Calculated properties

Q: What does PBE give for O$_{N}$ (next to 4 In and 2 Sc) in Sc$_2$InN$_3$ (space group I4/mmm, No. 139) (1 in 15)?
A: The length of lattice vector a is 3.250 Å, the c-axis length is 13.72 Å, the average nearest-neighbor distance at the 6-coordinate dopant site is 2.355 Å and the change in average atomic volume is 0.024 %.

Task: estimate the PBEsol result for cubic STO.
Answer: length of lattice vector a 3.887 Å
As measured, it has a = 3.905 Å (perovskite, 298 K).

Task: estimate the PBE result for CoPdNi (space group P3m1, No. 156).
Answer: length of lattice vector a 2.632 Å, c-axis length 6.295 Å, crystal density 9.849 g/cm3, mean NN distance 2.508 Å and minimum distance between any two atoms 2.446 Å

Task: estimate the r²SCAN result for P$_{Si}$ in hexagonal diamond silicon (space group P6$_3$/mmc, No. 194) (1 in 36).
Answer: length of lattice vector a 3.832 Å, c-axis length 6.288 Å, average nearest-neighbor distance at the 4-coordinate dopant site 2.340 Å and change in average atomic volume -0.623 %

Q: What does PBEsol give for titanium monosilicide (space group Cmmm, No. 65)?
A: The length of lattice vector a is 3.623 Å, the lattice parameter b is 4.109 Å and the c-axis length is 3.792 Å.

Task: estimate the PBEsol result for ScYN2 (space group P4/mmm).
Answer: length of lattice vector a 3.314 Å, c-axis length 4.672 Å, crystal density 5.239 g/cm3, mean NN distance 2.336 Å and minimum distance between any two atoms 2.336 Å

Q: What does PBEsol give for Hf$_2$CoCu (space group P4/mmm, No. 123)?
A: The length of lattice vector a is 4.468 Å and the c-axis length is 3.136 Å.

Q: What does PBEsol give for corundum-type indium(III) oxide?
A: The length of lattice vector a is 5.518 Å, the c-axis length is 14.55 Å, the crystal density is 7.210 g/cm3, the mean NN distance is 2.133 Å and the In–neighbour distance averaged over the 6 closest atoms is 2.197 Å.
As measured, it has a = 5.487, c = 14.51 Å (α, corundum) and a density of 7.3115 g/cm³ (α, corundum).

Q: What does PBE give for InAlPAs (space group Pmm2)?
A: The length of lattice vector a is 4.112 Å, the lattice parameter b is 12.49 Å, the c-axis length is 5.793 Å, the crystal density is 4.147 g/cm3, the mean NN distance is 2.481 Å and the As–neighbour distance averaged over the 4 closest atoms is 2.603 Å.

Q: What does PBE give for Mo$_2$CoS$_4$ (space group C2/m, No. 12)?
A: The length of lattice vector a is 12.38 Å, the lattice parameter b is 3.202 Å, the c-axis length is 5.920 Å, the crystal density is 5.902 g/cm3, the mean NN distance is 2.332 Å and the conventional-cell β is 114.7 °.
In experiments on it, a = 13.091, b = 3.277, c = 5.897 Å (diffraction, on the paper's own axes).

Task: estimate the r²SCAN result for C substituting for Ge (site 4 of 4) in Ge2Si5 (space group Imm2) (1 in 8).
Answer: length of lattice vector a 3.830 Å, lattice parameter b 3.832 Å, c-axis length 37.77 Å, average nearest-neighbor distance at the 4-coordinate dopant site 2.007 Å and change in average atomic volume -4.760 %

Q: What does PBEsol give for Bi$_4$P$_2$Te$_5$Se (space group P3m1, No. 156)?
A: The length of lattice vector a is 4.185 Å and the c-axis length is 22.91 Å.

Task: estimate the PBE result for cadmium selenide (space group Fm$\bar{3}$m, No. 225).
Answer: length of lattice vector a 5.748 Å

Q: What does PBEsol give for Ga$_{Si}$ (next to 6 Mn and 3 Nb) in NbMnSi (space group P$\bar{6}$2m, No. 189) (16.7% Ga)?
A: The length of lattice vector a is 6.386 Å, the c-axis length is 3.444 Å, the average nearest-neighbor distance at the 9-coordinate dopant site is 2.484 Å and the change in average atomic volume is 0.881 %.

Q: What does PBE give for Mg$_3$Au (space group P6$_3$/mmc, No. 194)?
A: The length of lattice vector a is 4.697 Å, the c-axis length is 8.584 Å, the crystal density is 5.466 g/cm3, the mean NN distance is 2.758 Å and the minimum distance between any two atoms is 2.712 Å.
As measured, it has a = 4.63, c = 8.44 Å (DO_18).

Q: What does r²SCAN give for half-Heusler HfCoBi (space group F$\bar{4}$3m, No. 216)?
A: The length of lattice vector a is 6.143 Å.

Task: estimate the PBE result for MoP (space group P3m1).
Answer: length of lattice vector a 3.241 Å and c-axis length 3.195 Å

Task: estimate the PBE result for WAl12 (space group Im-3).
Answer: length of lattice vector a 7.593 Å
In experiments on WAl12 (Im-3), a = 7.58 Å (WAl12 type).

Task: estimate the PBE result for Al$_{Si}$ in GeSi$_2$O$_6$ (space group C2, No. 5) (25% Al).
Answer: length of lattice vector a 8.872 Å, lattice parameter b 5.114 Å, c-axis length 5.754 Å, average nearest-neighbor distance at the 4-coordinate dopant site 1.748 Å and change in average atomic volume 6.149 %

Task: estimate the PBEsol result for SiGe (space group P3m1, No. 156).
Answer: length of lattice vector a 3.920 Å and c-axis length 12.88 Å

Q: What does PBEsol give for Zn$_{Ga}$ in beta-GaAlO$_3$ (1 in 6)?
A: The length of lattice vector a is 12.18 Å, the lattice parameter b is 3.002 Å, the c-axis length is 5.721 Å, the average nearest-neighbor distance at the 6-coordinate dopant site is 2.071 Å and the change in average atomic volume is 0.807 %.

Task: estimate the PBEsol result for BST50 (space group Pm, No. 6).
Answer: length of lattice vector a 3.961 Å, lattice parameter b 3.931 Å, c-axis length 7.912 Å and conventional-cell β 90.14 °

Q: What does PBEsol give for a two-dimensional (2D) nanosheet of Hf$_2$ZrSe$_6$?
A: The length of lattice vector a is 3.723 Å, the lattice parameter b is 19.31 Å, the mean NN distance is 2.655 Å, the vertical distance between the top and bottom atoms is 3.156 Å and the Se–neighbour distance averaged over the 3 closest atoms is 2.662 Å.

Task: estimate the PBEsol result for BaPd$_2$P$_2$ (space group Fmmm, No. 69).
Answer: length of lattice vector a 6.141 Å, lattice parameter b 6.160 Å and c-axis length 19.93 Å